Computed values

We ran PBE on Mo2Co (I4/mcm) and found that its computed energy gap is 0.00 eV.
When Zn2SeTe (P3m1) ((0001)-plane biaxial strain: +3%) is calculated with Stillinger-Weber (force field), the V/N is 26.6 Å³/atom.
We ran r2SCAN on CsCl-type PdIn and found that its mean density of states in a window of roughly ±0.2 eV centred on EF is 0.315 states/eV per atom, its avg. Fermi velocity vF is 11.04 10⁵ m/s, its shear modulus (VRH average) is 33.62 GPa, its aggregate Young's modulus Y (VRH) is 93.03 GPa, its C11 is 153.8 GPa and its C12 is 122.6 GPa.
When ZnSnO2 (P4mm) (at 2 GPa) is calculated with rev-vdW-DF2, the frequency of the lowest Γ-point optical mode (negative values denote imaginary frequencies) is 146.6 cm-1.
We ran LDA on CrMoN2 (P-3m1) (P-3m1 ordering, 25% unlike pairs) (remark: doubtful: the cells may differ in a second way, such as a distortion that only some of them made, so their differences needn't come from the stated change) and found that its mean density of states in a window of roughly ±0.4 eV centred on EF is 0.650 states/eV per atom and its relative energy vs. Cc ordering is -16.50 meV/atom.
When rutile TiO2 (P42/mnm) is calculated with PBE (remark: without LO-TO splitting), the highest-frequency Γ mode without LO–TO splitting is 777 cm-1. In the lab, it shows a highest zone-centre phonon of 826 cm⁻¹ (rutile, Raman).
We ran PBEsol on LiIn5Se8 (F-43m) and found that its heat of formation is -0.59 eV per atom.
When CSi3 (R3m) is calculated with LDA, the V/N is 14.1 Å³/atom.
We ran RPBE on InGaO3 (R32) (+2.4% biaxial strain in (0001), no Poisson relaxation) and found that its E_strain is 16.51 meV/atom and its average in-plane stress (tensile positive) is 8.601 GPa.
When Ag3In (P-3m1) ((0001)-plane biaxial strain: +2.4%) is calculated with LAK, the mean density of states in a window of roughly ±0.2 eV centred on EF is 0.299 states/eV per atom and the average in-plane stress (tensile positive) is 2.138 GPa.
We ran rev-vdW-DF2 on ScGe2SbTe5 (P3m1) (+0.75% [11-20]/[0001] shear strain) and found that its mean NN distance is 2.929 Å, its minimum distance from Ge to its nearest neighbors is 2.906 Å and its maximum first-shell Ge–neighbour separation r_max is 3.109 Å.
We ran PW91 on rock salt InN (Fm-3m) (+2.25% [110]/[001] shear strain) and found that its DOS at EF is 0.012 states/eV per atom, its E_strain is 2.389 meV/atom and its tangential stress is 2.620 GPa.
We ran PBEsol on WMo3Si8 (C2/m) and found that its V/N is 13.3 Å³/atom.
When GaAl2N2Sb (P21) is calculated with vdW-DF-cx, the me* is 0.28 m0.
When In3GaSe4 (P3m1) is calculated with PBE+D3(BJ), the a-axis length is 3.955 Å, the length of lattice vector c is 16.55 Å, the crystallographic density Dx is 5.408 g/cm^3 and the mean NN distance is 2.612 Å.
When Si2CO6 (C2) (+2.4% [010] uniaxial strain, lateral dimensions fixed) is calculated with HSE06@PBE, the computed smallest valence-to-conduction band gap at the same k-point is 8.429 eV.
When HfFeCoNi (P4mm) is calculated with PBEsol, the V/N is 13.0 Å³/atom.
We ran PET-OMAD-S+D3(BJ) (machine-learned potential) on rutile GeO2 and found that its C44 is 150.7 GPa, its polycrystalline Poisson's ratio ν (Hill average) is 0.271, its aggregate compressional wave velocity VP is 8.067 km/s, its transverse acoustic velocity vT in polycrystalline form is 4.522 km/s and its elastic Debye temperature θD is 712.6 K. Experiment gives GeO2 (P42/mnm) a C44 of 161.5 GPa (single crystal, ultrasonics), a Poisson's ratio of 0.26 (tetragonal, isotropic average), a longitudinal speed of sound of 8.56 km/s (rutile, 298 K), a transverse speed of sound of 4.9 km/s (rutile, 298 K) and a Debye temperature of 870 K (tetragonal).
When CdZnSSe (P3m1) ([0001] axis strained uniaxially by -1.2%) is calculated with Stillinger-Weber (force field), the E_strain is 1.095 meV/atom and the applied uniaxial stress (σ > 0 for tension) is -1.232 GPa.
We ran LDA on PdNi2Si3 (P4mm) ([100] axis strained uniaxially by +2%) and found that its V/N is 12.1 Å³/atom.
We ran PET-OMat-S (machine-learned potential) on RuTe2 (Pa-3) (remark: without LO-TO splitting) and found that its highest-frequency Γ mode without LO–TO splitting is 219 cm-1. In the lab, RuTe2 (Pa-3) shows a highest zone-centre phonon of 247 cm⁻¹ (single crystal, 80 K, far-infrared reflectance peak).
When PdNiGe (P3m1) ((0001)-plane biaxial strain: -1.6%) is calculated with PBE, the mean density of states in a window of roughly ±0.2 eV centred on EF is 0.444 states/eV per atom, the E_strain is 2.124 meV/atom and the average in-plane stress (tensile positive) is -1.566 GPa.
When YScO3 (R-3c) is calculated with PBE, the me* is 0.67 m0.
When BaFe2TiO6 (R3) is calculated with PBEsol, the V/N is 11.5 Å³/atom.